Simulation summary

At the DFT (r2SCAN) level, U3Ru2Si4 (P-62m, hexagonal) shows a largest atomic moment of 2.00 μB, a magnetisation of 0.00 T, a size of the spin polarisation at Fermi level of 0.0 % and a lead of parallel spins over the best other order of -28 meV per magnetic atom.
According to r2SCAN+rVV10, BaCd2MnTe4 (P3121) has a volume of 35.3 Å³/atom.
According to r2SCAN+rVV10, Co2HfSi (Pnma, orthorhombic) has a density of 10.27 g/cm³, an energy above competing phases of 113 meV/atom, a cohesive energy of 5.92 eV/atom and a states at Fermi level of 0.65 per eV per atom.
At the DFT (r2SCAN) level, Cr2IrN (P-6m2, hexagonal) shows a volume of 11.2 Å³/atom.
According to r2SCAN+rVV10, ordered K0.5Na0.5AuO2 (P2/m, monoclinic) has a density of 6.86 g/cm³ and a cohesive energy of 3.49 eV/atom.
At the r2SCAN with spin-orbit coupling level, BaTiWO6 (P6_322, hexagonal) shows a band gap with spin-orbit coupling in r2SCAN of 3.25 eV.
At the PBE+D3 level, Si(NH3)H3I (Pmn2_1, orthorhombic) shows a magnetic moment of 0.00 μB/atom.
At the DFT (r2SCAN) level, CsRh2As2 (I4/mmm, tetragonal) shows a shear modulus of 35 GPa and a Young's modulus of 85 GPa.
At the hybrid DFT (HSE06) level, HfMoO4(TeO3) (R3, rhombohedral) shows a theoretical least direct gap of 5.56 eV.
According to hybrid DFT (HSE06), In(OH)2F·H2O (P2_1, monoclinic) has a theoretical band gap of 5.26 eV.
According to DFT (r2SCAN), LaAlSi2 (P-3m1, trigonal) has a volume of 21.7 Å³/atom. Experimentally, it has a volume of 21.80 Å³/atom (diffraction).
According to DFT (r2SCAN), La2ScMoO6 (R-3, rhombohedral) has a formation energy of -3.29 eV/atom.
According to r2SCAN+U+rVV10, Cs2Cr2Cl3F3 (Cc, monoclinic) has a density of 3.62 g/cm³.
According to DFT (r2SCAN), LiLa2FeO6 (C2/m, monoclinic) has a formation energy of -2.78 eV/atom.
According to DFT (PBE), Sc4Ni3Al5 (Pm, monoclinic) has a formation energy of -0.56 eV/atom.
According to r2SCAN+U, SrCoSi2O6 (C2/c, monoclinic) has a formation energy of -2.87 eV/atom.